Computed values

Compound, Symmetry, Theory, Result, measured
HfNi₂Al₅, "I4/mmm, no. 139", r2SCAN, absorption of a small sphere in water (400 to 700 nm) 12 μm²/μm³; absorption of a small sphere in water (700 to 1350 nm) 5.0 μm²/μm³, -
alpha-cristobalite GeO₂, "P4₁2₁2, no. 92", GW (G0W0@r2SCAN), calculated least direct gap 6.79 eV; quasiparticle weight at valence top 0.78; quasiparticle weight at conduction bottom 0.85; calculated band gap with spin-orbit coupling 6.79 eV; calculated least direct gap with spin-orbit coupling 6.79 eV, "GeO2 (rutile, P42/mnm): band gap = 4.68 eV (10 K, optical absorption), band gap = 4.6 eV (single crystal, spectroscopic ellipsometry)"
MoNi₆Ga, "P4/mmm, no. 123", r2SCAN, interband ε2 (3 eV) 16; interband ε2 (5 eV) 6.8, -
CaRu₂Ga₃, "P6/mmm, no. 191", r2SCAN, volume 17 Å³/atom, -
Hf₃Pt₁₂Zn, "P4/mmm, no. 123", r2SCAN, states at Fermi level with spin-orbit coupling 0.45 per eV per atom; cohesive energy with spin-orbit coupling 6.03 eV/atom, -
CmIn, "P4/mmm, no. 123", r2SCAN, reflectance (450 nm) 51 %; reflectance (550 nm) 54 %; reflectance (633 nm) 56 %; reflectance (650 nm) 56 %, -
Ca₃AsP, "C2/c, no. 15", r2SCAN+rVV10, electron density of states mass 0.36 m_e; effective density of conduction states at 300 K 5.5e+18 per cm³; distance to the next conduction band 0.31 eV; hole mass 1.0 m_e; hole density of states mass 1.0 m_e; effective density of valence states at 300 K 2.6e+19 per cm³, -
C₂H₈Co₂O₈P₂, "P2₁/c, no. 14", HSE06, calculated band gap 4.7 eV, -
Ba2ThTiS6, C2/m, r2SCAN+rVV10, hole mass (along b) 0.63 m_e; hole mass (at 4° from c) 1.2 m_e; hole mass (at 4° from the normal to the bc plane) 8.1 m_e, -
Na₂LiBiCl₆, "R3, no. 146", r2SCAN, r2SCAN gap without the coupling 4.51 eV, -
LaZnIn₂, "Cmcm, no. 63", r2SCAN, energy of formation -0.5 eV/atom, -
SrAu₂Al₃, "C2/m, no. 12", r2SCAN, states at Fermi level with spin-orbit coupling 0.36 per eV per atom, -
Ca2SnBr6, P-31m, r2SCAN+rVV10, electron mass (in the ab plane) 1.2 m_e; electron mass (along c) 5.2 m_e, -
In₂TeSe, "I4₁/amd, no. 141", r2SCAN+rVV10, states at Fermi level with spin-orbit coupling 0.45 per eV per atom, -
CaLa₄Mg₅, "P4/mmm, no. 123", r2SCAN, shear modulus 19.4 GPa; Young's modulus 48.3 GPa; Poisson ratio 0.25; density 3.77 g/cm³; hydrostatic bulk modulus 31.5 GPa; universal anisotropy index 2.7, -
Zr₃GeCN, "P3̄m1, no. 164", r2SCAN, nearest neighbours (Zr–C) 2.26 Å; nearest neighbours (Zr–N) 2.30 Å; nearest neighbours (Zr–Ge) 2.86 Å, -